Measurements on Sr2GeSe4 (Ama2) find a band gap of 2.0 eV (optical). Within evGW0, gamma-Sr$_2$GeSe$_4$ is found to have a calculated band gap of 3.59 eV.